Calculations on wurtzite-stannite Cu₂GeMnS₄ (+4.5% shear strain between [001] and [100]) with PBE (remark: doubtful: the gap is so narrow that the bands may be inverted) yield a hole mass (harmonic mean over directions) of 0.329 m_e.

Calculations on AsBrHgZn [No. 160] (on the lattice of CdZnAsBr) with PBEsol yield a computed band gap of 0.00 eV.

Calculations on IrMo [No. 221] with PBEsol yield a density of states within about 0.2 eV of the Fermi level of 1.903 states/eV per atom, a mean Fermi velocity of 4.006 10⁵ m/s and an energy relative to the P-3m1 structure of 238.3 meV/atom.

With r2SCAN+D3(BJ), we obtain for silicon carbide [No. 194] a lattice constant a of 3.072 Å, a lattice constant c of 7.918 Å, a density of 2.058 g/cm³ and a mean distance to the nearest neighbour of 1.773 Å. Experiment gives SiC (2H wurtzite, P63mc) a density of 3.2 g/cm³ (single crystal, X-ray density, X-ray diffraction).

With HSE06, we obtain for NaCl-type sodium iodide a computed band gap of 4.68 eV. When it is measured, the band gap is 5.9 eV (at an uncertain temperature).

Calculations on ordered GaAs₀.₇₅Sb₀.₂₅ [No. 160] (-1.6% biaxial strain in the (0001) plane) with LDA yield a volume of 23.3 Å³/atom.

With PET-MAD-S 1.6 (machine-learned potential), we obtain for tungsten triselenide [No. 113] a volume of 38.7 Å³/atom.

Calculations on HfN₂Ta [No. 187] (+1.5% uniaxial strain along [0001]) with r2SCAN yield a lowest optical phonon at the zone centre (negative if imaginary) of 106.2 cm⁻¹.

With PBE, we obtain for CaMoO₄Sr [No. 107] (on the lattice of SrCaRuO4) a computed band gap of 0.00 eV.

Calculations on PdSSe [No. 29] (+3% uniaxial strain along [010]) with rev-vdW-DF2 yield a volume of 20.6 Å³/atom.

Calculations on La₅Sn₃ [No. 193] with SevenNet-l3i5 (machine-learned potential) yield a formation energy of -0.71 eV/atom.

With PBE, we obtain for NbPtS₄ [No. 10] (on the lattice of NbPtSe4) a density of states within about 0.2 eV of the Fermi level of 0.571 states/eV per atom.

With rSCAN, we obtain for CdCO3 [Pnma] (on the lattice of SrCO3) (remark: doubtful) a hole mass (harmonic mean over directions) of 3.461 m_e.

Calculations on indium [No. 229] with PBE yield a density of 6.978 g/cm³, a mean distance to the nearest neighbour of 3.286 Å, a lattice constant a of 3.795 Å and a shortest distance from In to another atom of 3.286 Å. In the lab, In (face-centred tetragonal, I4/mmm) shows a density of 7.31 g/cm³ (293 K).

With PET-MAD-S 1.6 (machine-learned potential), we obtain for B1 tantalum carbide (remark: without LO-TO splitting) a highest zone-center phonon of 513 cm-1.

With LDA, we obtain for CoPd [No. 221] a volume of 12.5 Å³/atom.

Calculations on AuNiSn₈ [No. 21] with PBEsol yield a volume of 24.9 Å³/atom.

With SevenNet-0 (machine-learned potential), we obtain for CuZn2O3 [P3m1] (P3m1 order with 17% unlike pairs) a volume of 12.1 Å³/atom.

With rigid-ion Morse (force field), we obtain for Al4SnO8 [C2/m] (+0.75% biaxial strain in the (001) plane) an energy relative to the unstrained cell of 1.373 meV/atom and a mean in-plane stress, positive in tension of 2.857 GPa.

Calculations on CrCsNaO₃ [No. 63] with PBE+U yield a formation energy of -1.94 eV/atom.

With PBEsol, we obtain for AgBiLi₂ [No. 216] (+1.5% uniaxial strain along [001]) a volume of 19.0 Å³/atom. In the lab, unstrained AgBiLi2 (F-43m) shows a volume of 19.10 Å³/atom (diffraction).

With PET-MAD-S 1.6 (machine-learned potential), we obtain for BaF₃K [No. 221] (remark: without LO-TO splitting) a highest zone-center phonon of 484 cm-1.

With SCAN, we obtain for Ge₂TaTi [No. 71] (remark: doubtful: it includes the strain energy of another functional's geometry) a formation energy of -0.36 eV/atom.

Calculations on LiS₂Sb [No. 47] (at 8 GPa) with PBEsol yield a computed band gap of 0.00 eV.

Calculations on BaO₆SrZr₂ [No. 225] with LDA yield a density of 5.967 g/cm³, a mean distance to the nearest neighbour of 2.232 Å, a lattice constant a of 8.244 Å and a mean distance from the Zr site to its 6 nearest neighbours of 2.061 Å.

With HSE06, we obtain for S₇SeSn₃V [No. 156] (+2% biaxial strain in the (0001) plane) a magnetic moment of 0.08 μB/atom.

Calculations on Na6Cl5Br [Cmmm] (-1% biaxial strain in the (010) plane) with rev-vdW-DF2 yield an electron effective mass of 0.38 m_e.

Calculations on rock-salt AlP [Fm-3m] with WC yield a density of states within about 0.2 eV of the Fermi level of 0.328 states/eV per atom and a mean Fermi velocity of 6.631 10⁵ m/s.

Calculations on C₆Hf₂MoTa₃ [No. 8] with MACE-MPA-0 (machine-learned potential) yield a volume of 11.5 Å³/atom.

With HSE06, we obtain for NiFe2 [Fm-3m] a largest spin moment on one atom of 3.316 μB.

Calculations on Ti4CdAlC2 [P-6m2] (-1.6% biaxial strain in the (10-10) plane) with PET-OMAD-S (machine-learned potential) yield a volume of 13.7 Å³/atom.

Calculations on alpha-NaS [P-62m] with WC yield a volume of 22.5 Å³/atom. Measurements on NaS (R-3m) find a volume of 26.23 Å³/atom (diffraction).